First-principles data

Task: estimate the DFT (r2SCAN) result for MnFe3 (Pm-3m).
Answer: volume 12 A^3/atom

Q: What does r2SCAN+rVV10 give for MnPt2AsF3 (P-1)?
A: The volume is 15 A^3/atom.

Q: What does r2SCAN+rVV10 give for BaTi(BO3)2 (R-3)?
A: The volume is 12 A^3/atom.

Task: estimate the r2SCAN+rVV10 result for rhombohedral GeSe (R3m) (non-spin-polarized).
Answer: volume 23 A^3/atom
As measured, GeSe (Pnma) has a volume of 22.57 Å³/atom (diffraction).

Q: What does DFT (r2SCAN) give for NaTaWN4 (I-4)?
A: The volume is 18 A^3/atom.

Task: estimate the hybrid DFT (HSE06) result for Be3Al2B3P3O18 (P-62c).
Answer: volume 10 A^3/atom

Task: estimate the r2SCAN+U result for Cu3Mn2SbO6 (C2/m).
Answer: volume 13 A^3/atom

Q: What does r2SCAN+U give for Li3MnAl2NbO7 (P3m1)?
A: The volume is 9 A^3/atom.

Q: What does DFT (r2SCAN) give for Fe2Nb4O13 (Cmmm)?
A: The volume is 13 A^3/atom.

Q: What does DFT (r2SCAN) give for Fe4Ni2Pt (C2/m)?
A: The volume is 12 A^3/atom.

Q: What does DFT (PBEsol) give for Ti4MnNi3Pb2Sb2 (Cmm2)?
A: The volume is 17 A^3/atom.

Q: What does DFT (r2SCAN) give for Gd2IrO5 (P-1)?
A: The volume is 14 A^3/atom.

Task: estimate the DFT (r2SCAN) result for Mn2Ir2Al (I4/mmm).
Answer: volume 14 A^3/atom

Q: What does DFT (PBEsol) give for Hf3O (R-3c)?
A: The volume is 17 A^3/atom.

Q: What does r2SCAN+rVV10 give for zinc blende InSb (F-43m)?
A: The volume is 35 A^3/atom.
Experimentally, InSb (F-43m) has a volume of 33.85 Å³/atom (diffraction).

Q: What does r2SCAN+U give for K2Sr6CrTi4Os3O24 (R-3m)?
A: The volume is 12 A^3/atom.

Q: What does DFT (r2SCAN) give for Cu3VO6 (P-1)?
A: The volume is 11 A^3/atom.

Task: estimate the r2SCAN+rVV10 result for CuInXeBr4 (C2/c).
Answer: volume 33 A^3/atom

Q: What does optB86b-vdW give for SbBr4Cl5 (P-1)?
A: The volume is 32 A^3/atom.

Q: What does DFT (r2SCAN) give for NiTh4N3 (Cmcm)?
A: The volume is 18 A^3/atom.

Task: estimate the r2SCAN+rVV10 result for TiH (F-43m).
Answer: volume 10 A^3/atom

Task: estimate the DFT (r2SCAN) result for BeO (Pa-3).
Answer: volume 7 A^3/atom
When BeO (P63mc) is measured, the volume is 6.90 Å³/atom (diffraction).

Task: estimate the r2SCAN+U result for Cs3Cu2O5 (Cmcm).
Answer: volume 25 A^3/atom

Task: estimate the DFT (r2SCAN) result for BeWN2 (Pnnm).
Answer: volume 9 A^3/atom

Task: estimate the DFT (r2SCAN) result for Cr3Al2C (P4132).
Answer: volume 12 A^3/atom

Q: What does DFT (r2SCAN) give for Hf2TaWTc3Zn (P4mm)?
A: The volume is 16 A^3/atom.

Task: estimate the DFT (r2SCAN) result for full-Heusler Fe2TaAl (Fm-3m).
Answer: volume 13 A^3/atom

Task: estimate the r2SCAN+rVV10 result for Ge7S12F4 (P-4).
Answer: volume 21 A^3/atom

Q: What does DFT (r2SCAN) give for Bi2Ru2O7 (Fd-3m)?
A: The volume is 13 A^3/atom.

Task: estimate the r2SCAN+rVV10 result for Ga4SnO8 (P2/m).
Answer: volume 11 A^3/atom

Q: What does DFT (r2SCAN) give for TiWB2 (Amm2)?
A: The volume is 10 A^3/atom.

Q: What does DFT (r2SCAN) give for LuIrO4 (P21/c)?
A: The volume is 12 A^3/atom.